DFT results

## ordered Mo0.5W0.5N (No. 156)
PET-OMAD-S (machine-learned potential) results
cell volume per atom: 9.9 Å^3/atom

## NbLaBa2O6 (No. 12), biaxially strained by -2% in the (100) plane
PET-OMAD-S+D3(BJ) (machine-learned potential) results
cell volume per atom: 15.4 Å^3/atom
measured: unstrained NbLaBa2O6 (C2/m): volume 16.10 Å³/atom (diffraction)

## NiHfSi4 (No. 166)
MACE-MPA-0 (machine-learned potential) results
cell volume per atom: 15.5 Å^3/atom

## ordered Zr0.25Ti0.75Si0.75Ge0.25 (No. 6)
PET-OMAD-S (machine-learned potential) results
cell volume per atom: 15.5 Å^3/atom

## ThPd2H2 (P6/mmm)
GGA-PBEsol results
cell volume per atom: 13.2 Å^3/atom

## rock salt tantalum(IV) carbide (No. 225)
GGA-PBEsol results
cell volume per atom: 11.0 Å^3/atom
measured: volume 11.04 Å³/atom (diffraction)

## ZrI4 (zirconium(IV) iodide) (No. 215), biaxially strained by +2% in the (001) plane
rev-vdW-DF2 results
cell volume per atom: 47.6 Å^3/atom

## sphalerite zinc monoselenide, biaxially strained by -1% in the (001) plane
PET-OMat-S (machine-learned potential) results
cell volume per atom: 23.4 Å^3/atom
measured: unstrained ZnSe (F-43m): volume 22.55 Å³/atom (diffraction)